Simulation summary

## Cs2SiH6 (Fm-3m), +2% uniaxial strain along [001]
M08-SO results
calculated energy band gap: 5.02 eV

## stannite copper cadmium tin sulfide (I-42m), under uniaxial strain of -1% in the [100] direction
MS0 results
calculated energy band gap: 0.22 eV
expt.: unstrained Cu2CdSnS4 (I-42m): band gap = 1.45 eV